{"compound": "tetragonal Y2Mg2Fe", "space_group": "I4/mmm", "method": "DFT (r2SCAN)", "d(log moment)/d(log volume)": 0.61, "bulk modulus under hydrostatic loading [GPa]": 48.6}
{"compound": "Nb2Mn3Ge", "space_group": "R-3m", "method": "DFT (r2SCAN)", "d(log moment)/d(log volume)": 1.77, "bulk modulus under hydrostatic loading [GPa]": 126}
{"compound": "tetragonal CrFe4Al3", "space_group": "P4/mmm", "method": "DFT (r2SCAN)", "d(log moment)/d(log volume)": 1.50, "bulk modulus under hydrostatic loading [GPa]": 138}
{"compound": "orthorhombic HoCr6Ge6", "space_group": "Amm2", "method": "DFT (r2SCAN)", "remark": "4f moments left out", "d(log moment)/d(log volume)": 1.65, "bulk modulus under hydrostatic loading [GPa]": 80.3}
{"compound": "Sc4ZrAl2", "space_group": "R-3m", "method": "DFT (r2SCAN)", "d(log moment)/d(log volume)": 6.51, "bulk modulus under hydrostatic loading [GPa]": 69.0}
{"compound": "monoclinic Sr7Os4O19", "space_group": "C2/m", "method": "DFT (r2SCAN)", "d(log moment)/d(log volume)": 0.39, "bulk modulus under hydrostatic loading [GPa]": 113}
{"compound": "hexagonal Sc3Ti4", "space_group": "P6_3/m", "method": "DFT (r2SCAN)", "d(log moment)/d(log volume)": 5.74, "bulk modulus under hydrostatic loading [GPa]": 74.4}
{"compound": "orthorhombic MnIrSi", "space_group": "Pnma", "method": "DFT (r2SCAN)", "d(log moment)/d(log volume)": 0.58, "bulk modulus under hydrostatic loading [GPa]": 175}
{"compound": "trigonal V2MoTe2Se4", "space_group": "P3m1", "method": "r2SCAN+rVV10", "d(log moment)/d(log volume)": 0.47, "bulk modulus under hydrostatic loading [GPa]": 30.2}
{"compound": "monoclinic BaCr5Se8", "space_group": "C2/m", "method": "DFT (r2SCAN)", "d(log moment)/d(log volume)": 0.35, "bulk modulus under hydrostatic loading [GPa]": 60.7}
{"compound": "tetragonal CrRh4Zn3", "space_group": "P4/mmm", "method": "DFT (r2SCAN)", "d(log moment)/d(log volume)": 1.12, "bulk modulus under hydrostatic loading [GPa]": 199}
{"compound": "tetragonal AgMn2GeTe4", "space_group": "I-42m", "method": "r2SCAN+rVV10", "d(log moment)/d(log volume)": 0.31, "bulk modulus under hydrostatic loading [GPa]": 42.1}
{"compound": "Ba2Mg4Zn3Al", "space_group": "P-4m2", "method": "DFT (r2SCAN)", "d(log moment)/d(log volume)": -0.80, "bulk modulus under hydrostatic loading [GPa]": 33.5}
{"compound": "monoclinic Er2Fe2Si2C", "space_group": "C2/m", "method": "DFT (r2SCAN)", "remark": "4f moments left out", "d(log moment)/d(log volume)": 4.66, "bulk modulus under hydrostatic loading [GPa]": 110}
{"compound": "monoclinic Fe7Ni3", "space_group": "C2/m", "method": "DFT (r2SCAN)", "d(log moment)/d(log volume)": 0.46, "bulk modulus under hydrostatic loading [GPa]": 186}
{"compound": "β-pyrochlore KOs2O6", "method": "DFT (r2SCAN)", "d(log moment)/d(log volume)": 1.27, "bulk modulus under hydrostatic loading [GPa]": 131, "experiment": "bulk modulus = 154 GPa (295 K, synchrotron powder XRD in a diamond anvil cell to 32.5 GPa)"}